Calculated properties

When unstrained Cu2O (Pn-3m) is measured, the volume is 12.96 Å³/atom (diffraction).
Task: estimate the DFT (PBE) result for Cu2O (Pn-3m) (+4.5% biaxial strain in the (001) plane).
Answer: mean atomic volume 13 Å³ per atom

Q: What does hybrid DFT (HSE06) give for B2S2Te (I41md) (-3.6% uniaxial strain along [110])?
A: The calculated bandgap is 2.5 eV.

Task: estimate the DFT (r2SCAN) result for HfZrO4 (P21/m).
Answer: calculated bandgap 4.7 eV

As measured, HgTe (phase not stated) has a band gap of 0.0 eV (zero-gap material).
Task: estimate the hybrid DFT (HSE06) result for HgTe (P3221).
Answer: calculated bandgap 1.1 eV

Task: estimate the r2SCAN+D3(BJ) result for Ga2TeSe (P-6m2).
Answer: average nearest-neighbor distance ⟨dNN⟩ 2.495 Å, lattice parameter a 3.918 Å, c 33.04 Å and avg. NN distance at the Ga site (4 neighbors) 2.530 Å

Task: estimate the DFT (PBE) result for Zr3Sc5Si8 (C2).
Answer: DOS within ~0.4 eV of EF 0.489 states/eV per atom

Q: What does MACE-MPA-0 (machine-learned potential) give for Pb2HfTiO6 (Pmm2) (remark: without LO-TO splitting)?
A: The highest Γ-point phonon frequency is 690 cm^-1.

Q: What does DFT (r2SCAN) give for SrZn2Ge2 (I4/mmm) (at 0.5 GPa)?
A: The mean atomic volume is 20 Å³ per atom.